First-principles data

crystal & space group & case & method & remark & result & lab value \\
\hline
BN & P-6m2 & freestanding sheet, thickness 1 layer & PBE & doubtful & mean electron mass 0.82 m_e & - \\
BiSb₅Se₃Te₆ & Cm & - & PBE+D3(BJ) & - & lattice constant a 21.83 Å; lattice constant b 4.198 Å; lattice constant c 10.92 Å; density 6.745 g/cm³; mean distance to the nearest neighbour 2.982 Å; β of the conventional cell 116.4 ° & - \\
Si₅C₃SnGe & Cm & - & MACE-MPA-0 (machine-learned potential) & - & bulk modulus 115 GPa & - \\
MoNbSe₄ & P-6m2 & Mo_Se[0] (next to 3 Mo), periodic cell with 24 atoms & LDA & - & density of states within about 0.4 eV of the Fermi level 0.575 states/eV per atom & - \\
AlInPAs & P3m1 & V_As[0] (site 3 of 3), periodic cell with 36 atoms & r2SCAN & doubtful & net spin moment of the cell 0.334 μB; largest spin moment on one atom 0.029 μB & - \\
L10 IrV & P4/mmm & Bᵢ[0], +0.75% biaxial (001) strain, 32-atom supercell, Ir-rich conditions & MACE-MPA-0 (machine-learned potential) & - & defect formation energy 0.81 eV & - \\
Cd₃SeTe₂ & Cm & - & LAK & - & calculated band gap 1.03 eV & - \\
α-SnS & Pnma & - & PET-OMAD-S (machine-learned potential) & - & volume 23.2 Å³/atom & volume = 24.54 Å³/atom (diffraction) \\
NiLiOS(11-20) surface & R3m & 9.1 Å thin film & PBE & - & density of states within about 0.2 eV of the Fermi level 0.473 states/eV per atom & - \\
ordered AlSe₀.₅S₀.₅ & P6₃mc & - & LDA & - & hole mass (harmonic mean over directions) 0.468 m_e & - \\
ZB InAs & - & V_As[0], In-rich case, periodic cell with 32 atoms & MACE-MPA-0 (machine-learned potential) & - & defect formation energy 1.29 eV & - \\
SiC(10-10) surface & P6₃/mmc & 12.4 Å thin film & PBE & - & density of states within about 0.2 eV of the Fermi level 0.353 states/eV per atom & - \\
Ga2SbBi & R3m & Te substituting for Bi, 14.3% Te & optB86b-vdW & - & density of states within about 0.4 eV of the Fermi level 0.132 states/eV per atom & - \\
SnGeSi₂O₈ & C2 & - & LDA & - & hole mass (harmonic mean over directions) 2.946 m_e & - \\
Al₂Ru & Fddd & Si_Al, 25% Si doping & r2SCAN & - & lattice constant a 4.641 Å; lattice constant b 7.965 Å; lattice constant c 8.750 Å; mean distance from the doped site to its 10 nearest neighbours 2.626 Å; change in volume per atom -1.935 % & - \\
SnTi₃(111) surface & Pm-3m & 9.6 Å thin film & PBE & - & surface energy 1.40 J/m2 & - \\